Computed values

SiNCl (space group Pca21); r2SCAN; crystal density: 2.37 g/cm^3; decomposition energy ΔEd (compound minus competing phases): -19 meV/atom; cohesive energy: 4.95 eV atom⁻¹
CdBeS2 (space group Pna21); PBEsol, with the gap widened to HSE06's; high-frequency dielectric constant with the band gap corrected to the HSE06 value: 5.2; static dielectric constant with the band gap corrected to the HSE06 value: 8.6
(21-31) Ti2NbO6 surface (space group P-31m); r2SCAN; E_surf: 1.0 J m-2
CuNi3O6 (space group P-1), double counting: following, bands: pbesol, kelvin: 600; PBEsol+DMFT at 600 K; sensitivity of the electrical resistivity to a factor-of-ten decrease in the assumed scattering rate: 24 %; paramagnetic PF (DMFT, 600 K): 7.0 μW/(cm K²); κel (DMFT, PM phase, T = 600 K): 3.5 W m⁻¹ K⁻¹
LiNd4AgO8 (space group Cmmm); HSE06 (remark: 4f levels left out); calculated energy gap: 2.3 eV
ScGaO3 (space group P63cm); DD-r2SCANH with spin-orbit coupling; calculated energy gap: 6.0 eV
(111) Hf4CO surface (space group P21/c); r2SCAN+rVV10; WF: 3.3 eV
Pb2P2Se6 (space group P21/c); HSE06; calculated direct band gap: 2.42 eV
Hf6PtC4 (space group Cmcm); r2SCAN+rVV10 (remark: without scattering by electrons; metallic, and in good metals electrons carry most of the heat; the lattice part leaves out scattering by electrons, so may be too high); κL along a at 300 K (BTE, r2SCAN): 22.13 W m⁻¹ K⁻¹; b-axis lattice thermal conductivity at 300 K from the Boltzmann transport equation with r2SCAN: 13.48 W m⁻¹ K⁻¹; phonon thermal conductivity along the c axis at 300 K from r2SCAN Boltzmann transport calculations: 9.02 W m⁻¹ K⁻¹; average lattice thermal conductivity κL at 300 K without isotope scattering (Boltzmann transport equation, r2SCAN): 15.73 W m⁻¹ K⁻¹; lattice thermal conductivity along the most conductive direction at 300 K (BTE, r2SCAN): 22.13 W m⁻¹ K⁻¹
(221) L12 ScIn3 surface; r2SCAN; WF: 4.0 eV
Cs2Au4Cd5 (space group Fmmm); Meep, on r2SCAN; extinction ratio of the wire grid at 193 nm: 1.8 dB; TM transmittance of the wire-grid polarizer at 193 nm: 16 %
(11-20) La7Nb3W4O30 surface (space group R3); r2SCAN; E_surf: 0.6 J m-2
SrLaZnRuO6 (space group Pc); r2SCAN, with HSE06's ε∞; ε(0): 26
GeNb2O6 (space group C2/c); HSE06; magnetization M: 0.0 μB/atom
Bi2TiO5 (space group Cmc21); DD-r2SCANH with spin-orbit coupling; excess of the smallest direct bandgap over the fundamental bandgap at the DD-r2SCANH level: 0.07 eV
α-Y2Si2O7; r2SCAN; V/N: 12 Å3/atom; vs experiment: volume 11.89 Å³/atom (diffraction)
InAlSeS2 (space group P61); HSE06; calculated direct band gap: 2.95 eV; bandgap calculated with spin–orbit coupling (SOC): 2.89 eV
BiInO2 (space group P63/mmc), (21-30) surface; r2SCAN+rVV10; WF: 3.8 eV
CsAgTe3 (space group C2/c); HSE06; calculated direct band gap: 1.23 eV
GaAsF6 (space group R-3), (11-20) surface; r2SCAN+rVV10; E_surf: 0.2 J m-2
Pd5InAl2 (space group I4/mmm); r2SCAN; V/N: 15 Å3/atom
MgCdTe2 (space group P-4m2); HSEsol, of the electrons alone, at long wavelengths; double refraction: 0.014; n: 2.449
Hg2CdSeS2 (space group Cmc21); r2SCAN+rVV10; crystal density: 6.86 g/cm^3; decomposition energy ΔEd (compound minus competing phases): 43 meV/atom; cohesive energy: 2.33 eV atom⁻¹
defect chalcopyrite CdAl2Te4 (space group I-4); r2SCAN; calculated Kane energy at the minimum direct band gap: 3.61 eV
Sc5SbSe5 (space group Cm), spin-orbit: if heavy; the bands' velocities (r2SCAN, with PBEsol's spin-orbit correction); ħω_p (r2SCAN, incl. any SOC correction): 3.49 eV
Cu2HgGeSeS3 (space group Cm); HSE06; calculated direct band gap: 0.97 eV; bandgap calculated with spin–orbit coupling (SOC): 0.96 eV
spiroffite (Mn2Te3O8); r2SCAN+U (remark: without LO-TO splitting); highest optical phonon frequency at Γ: 755 cm^-1
Tl2O3 (space group R-3c); PBE0; V/N: 14 Å3/atom; vs experiment: Tl2O3 (Ia-3): volume 14.61 Å³/atom (diffraction)
NbMo3 (space group Immm); r2SCAN, from the Fermi surface; directionally averaged Drude plasma energy: 7.47 eV
BeCdGe2As4 (space group I-4), start: r²SCAN; GW (G₀W₀@r2SCAN); calculated energy gap: 1.1 eV
CdZn3S4 (space group I-42m), temperature: 300; Boltzmann equation in PET-MAD, on a structure that the potential relaxed and DFT didn't; κC/(κP + κC) at 300 K (phonon BTE, ML potential): 1.09 %; 4ph share of the total scattering rate of heat-carrying phonons at 300 K (phonon BTE with an ML potential): 16.9 %; phonon mean free path at 50% cumulative lattice thermal conductivity at 300 K (BTE, machine-learning potential): 197.8 nm; a-axis lattice thermal conductivity at 300 K (BTE, machine-learned potential): 12.93 W m⁻¹ K⁻¹; BTE-calculated LTC along the b axis at 300 K using a machine-learning force field (MLFF): 12.93 W m⁻¹ K⁻¹; MLIP-based BTE lattice thermal conductivity along c at 300 K: 11.13 W m⁻¹ K⁻¹
BaAgGa (space group P213); r2SCAN; transport spin polarisation Pt (negative for minority spin): 0.00 %; ħω_p (minimum over directions): 1.59 eV; maximum plasma frequency over all directions: 1.59 eV; ρλ product: 70.8 10⁻¹⁶ Ω m²; ρ × λ (best axis): 70.8 10⁻¹⁶ Ω m²; ρλ along the worst axis: 70.8 10⁻¹⁶ Ω m²